{"formula": "BaAlBO4", "sg": "P21/c", "xc": "hybrid DFT (HSE06)", "theoretical band-gap energy [eV]": 5.43}
{"formula": "Na2CuFeO4", "sg": "P2/m", "case": "gap: own, wavelength: 365, period: 100, width: 30, height: 150", "xc": "r²SCAN+U, with independent particles", "index of refraction of the film at 365 nm": 1.76, "extinction coefficient k of the film at 365 nm": 0.88}
{"formula": "LaPdCuSi2", "sg": "I-4m2", "xc": "DFT (r2SCAN)", "net magnetization [Bohr magnetons per atom]": 0.00}
{"formula": "La3Mg7Tl4", "sg": "C2/m", "case": "(100) surface", "xc": "DFT (r2SCAN)", "surface energy [J/m^2]": 0.90}
{"formula": "β-Li2TiO3", "sg": "C2/c", "xc": "DFT (r2SCAN)", "elastic shear modulus [GPa]": 80, "E [GPa]": 196}
{"formula": "ZnH2Se2O8", "sg": "P21/c", "xc": "r²SCAN+rVV10", "volume [Å3/atom]": 11.8, "experiment": "volume 12.20 Å³/atom (diffraction)"}
{"formula": "LaYAu2", "sg": "Amm2", "xc": "DFT (r2SCAN)", "D_calc [g/cm3]": 10.03, "formation energy ΔEcp relative to the most competing phases [meV/atom]": 20, "cohesion energy [eV atom⁻¹]": 4.63, "DOS at EF [per eV per atom]": 0.63}
{"formula": "Tm2Cr2C3", "sg": "C2/m", "xc": "DFT (r2SCAN)", "remark": "4f moments left out", "net magnetization [Bohr magnetons per atom]": 0.00}
{"formula": "MgZn2Te3", "sg": "Cc", "xc": "DFT (r2SCAN)", "net magnetization [Bohr magnetons per atom]": 0.00}
{"formula": "CuNbO3F", "sg": "P-1", "case": "share: 20", "xc": "PBE0 with 20% exact exchange", "band gap calculated using PBE0 with 20% Hartree–Fock exchange [eV]": 4.02}
{"formula": "MgCd2S3", "sg": "Cmc21", "xc": "hybrid DFT (HSE06)", "theoretical lowest direct bandgap [eV]": 2.99}
{"formula": "HgCd7Te8", "sg": "F-43m", "xc": "r²SCAN+rVV10", "formation energy [eV atom⁻¹]": -0.47}
{"formula": "Y6P5", "sg": "C2/m", "xc": "DFT (r2SCAN)", "r2SCAN electron-phonon resistivity at 300 K in the lowest-resistivity direction, including any SOC correction [μΩ·cm]": 21.12}
{"formula": "WGeAs", "sg": "C2/m", "case": "(10-1) surface", "xc": "DFT (PBEsol)", "workfunction [eV]": 4.77}
{"formula": "inverse spinel NiFe2O4", "sg": "P4122", "xc": "Meep, on r²SCAN+U with the gap of HSE06", "ER of the wire-grid polarizer (WGP) at 248 nm [dB]": 28.1, "248 nm transmittance as a wire-grid polarizer [%]": 46}
{"formula": "Lu2Cu2In", "sg": "P4/mbm", "xc": "DFT (r2SCAN)", "volume [Å3/atom]": 19.7}